| Formula | Space group | expt. | Method | Remark | Result |
|---|---|---|---|---|---|
| tetragonal VCoK$_{2}$F$_{6}$ | I4/mmm | - | r2SCAN+rVV10 | - | computed least direct gap 0.20 eV |
| orthorhombic GeSe | - | smallest direct gap 1.15 eV (single crystal, room-temperature absorption) | hybrid DFT (HSE06) | - | computed least direct gap 0.34 eV |
| monoclinic Mo$_{2}$Sc$_{3}$K$_{5}$S$_{10}$ | C2/m | - | DFT (r2SCAN) | - | computed least direct gap 1.14 eV |
| trigonal VLi$_{2}$S$_{2}$ | P-3m1 | - | DFT (r2SCAN) | - | computed least direct gap 2.02 eV |
| LaMnSiN3 | Cm | - | hybrid DFT (HSE06) | - | computed least direct gap 2.75 eV; density 5.46 g/cm³ |
| rhombohedral SnCoO$_{3}$ | R-3 | - | r2SCAN+U | - | computed least direct gap 2.07 eV |
| defect chalcopyrite CdAl2S4 | I-4 | band gap 4.2 eV (tetragonal, approximate) | hybrid DFT (HSE06) | - | computed least direct gap 4.00 eV |
| monoclinic PtKTe$_{2}$ | C2/m | - | hybrid DFT (HSE06) | - | computed least direct gap 1.40 eV |
| cubic CdHgCs$_{2}$Cl$_{6}$ | Fm-3m | - | hybrid DFT (HSE06) | - | computed least direct gap 1.74 eV |
| monoclinic TaInSr$_{2}$O$_{6}$ | C2/m | TaInSr2O6 (P21/c): band gap 3.84 eV (powder, diffuse reflectance) | hybrid DFT (HSE06) | - | computed least direct gap 5.77 eV; density 7.03 g/cm³; energy above competing phases -36 meV/atom |
| monoclinic VMnSm$_{2}$O$_{6}$ | P2$_{1}$/c | - | r2SCAN+U | 4f levels left out | computed least direct gap 1.05 eV |
| LiNbO3-type SnMnO$_{3}$ | - | - | DFT (r2SCAN) | - | computed least direct gap 0.66 eV |
| cubic FeRbO$_{2}$ | Fd-3m | - | DFT (r2SCAN) | - | computed least direct gap 3.03 eV |
| monoclinic NS$_{2}$AsF$_{6}$ | C2/m | - | hybrid DFT (HSE06) | - | computed least direct gap 3.37 eV |
| orthorhombic HgTl$_{2}$F$_{4}$ | Cmmm | - | hybrid DFT (HSE06) | - | computed least direct gap 3.59 eV |
| rhombohedral BiSbTe$_{3}$ | R3m | - | hybrid DFT (HSE06) | - | computed least direct gap 0.64 eV |